Calculated properties

| Crystal | Symmetry | System | lab value | Method | Remark | Result |
|---|---|---|---|---|---|---|
| CrTa₅ | P4/mmm, tetragonal | - | - | PET-OMat-S (machine-learned potential) | - | enthalpy of formation 0.02 eV per atom |
| YLa₃O | Pm3̄m, cubic | at 0.5 GPa | - | DFT (r2SCAN) | - | lowest zone-centre optic mode frequency (negative when imaginary) 87.44 cm^-1 |
| Ag₂N₂C₂SO | Pm, monoclinic | - | - | rVV10 | - | density 3.767 g/cm3; mean nearest-neighbour (NN) spacing 1.485 Å; cell parameter a 3.624 Å; cell length b 6.675 Å; cell length c 5.755 Å; lattice angle β of the conventional cell 90.84 ° |
| tetraarsenic triselenide | R3̄m, rhombohedral | - | - | vdW-DF-cx | - | calculated band gap 0.00 eV |
| rhombohedral lithium niobate | R3c, rhombohedral | +1% biaxial strain in the (0001) plane | unstrained LiNbO3 (R3c): band gap = 3.88 eV (UV absorption edge) | PBEsol+DMFT | - | calculated band gap 4.79 eV |
| MnBaSO | P2₁/m, monoclinic | - | - | DFT (r2SCAN) | doubtful: two programs disagree under PBEsol | maximum local spin moment 3.878 μ_B |
| tetragonal lanthanum vanadate | I4₁/amd, tetragonal | +3% uniaxial strain along [001] | - | DFT (PBEsol) | - | lowest zone-centre optic mode frequency (negative when imaginary) 86.63 cm^-1; average lattice thermal conductivity at room temperature 6.188 W/m-K; κ_L (⊥ c, 300 K) 5.641 W/m-K; lattice contribution to the c-axis thermal conductivity at room temperature 7.282 W/m-K; isotropic average of the lattice thermal conductivity tensor at room temperature in the absence of isotopic disorder 6.193 W/m-K |
| Sn6STe5 | C2/m | - | - | DFT (r2SCAN) | doubtful: it includes the strain energy of another functional's geometry | enthalpy of formation -0.26 eV per atom |
| CuScSe₂ | C2/m, monoclinic | - | - | DFT (r2SCAN) | - | elastic Debye temperature θ_D 296.9 K |
| TaHf₂YO₈ | I4̄m2, tetragonal | - | - | GAM | - | orientationally averaged effective hole mass (harmonic average) 2.554 m₀ |
| ordered Cd₀.₇₅Zn₀.₂₅O | Pm, monoclinic | +3.6% shear strain between [001] and [010] | - | PET-OMAD-S (machine-learned potential) | - | elastic strain energy 0.997 meV/atom; shear stress 0.602 GPa |
| MoTi₂TaP₄ | Pmm2, orthorhombic | - | - | PET-OMat-S (machine-learned potential) | without LO-TO splitting | highest optical phonon frequency at Γ 395 cm^-1 |